DFT results

Crystal & Symmetry & experiment & Theory & Remark & Bulk modulus [GPa] \\
\hline
NaLi3Sr2O4 & Cm & - & SevenNet-0 (machine-learned potential) & - & 65 \\
LuY$_3$Ag$_2$ & P4/mmm & - & DFT (PBEsol) & - & 60 \\
TaB$_2$ & Pmmn & TaB2 (AlB2-type hexagonal, P6/mmm): bulk modulus 336.3 GPa (powder, equation of state from high-pressure X-ray diffraction) & PET-OMAD-S (machine-learned potential) & - & 240 \\
Cu$_2$AlGaTe$_4$ & I$\bar{4}$ & - & PBEsol+U & - & 55 \\
In$_6$NP$_4$As & P3m1 & - & PET-OMat-S (machine-learned potential) & - & 60 \\
Mn$_4$Co$_4$BiSb$_3$ & P$\bar{4}$3m & - & r2SCAN meta-GGA & doubtful & 96 \\
BaIn$_2$SnO$_6$ & R3 & - & DFT (PBEsol) & - & 132 \\
Mg$_5$ZnSSe$_2$Te$_3$ & Pm & - & MACE-MPA-0 (machine-learned potential) & - & 42 \\
Ti2ZrAl5 & I4/mmm & - & DFT (PBEsol) & - & 114 \\
CuBrCl & P2$_1$/m & - & r2SCAN+D3(BJ) & doubtful & 20 \\
GaAl2P3 & C2221 & - & r2SCAN meta-GGA & - & 90 \\
MgZn$_2$S$_3$ & P3m1 & - & DFT (PBEsol) & - & 70 \\
Zr$_4$InC$_2$S & P$\bar{6}$m2 & - & SevenNet-0 (machine-learned potential) & - & 129 \\
AlGa$_2$PSb$_2$ & I$\bar{4}$m2 & - & DFT-LDA & - & 64 \\
Pb2ZnO2Cl2 & C2/m & - & rVV10 & - & 47 \\
Nb$_3$Al$_5$ & Cmmm & - & GAM & - & 152 \\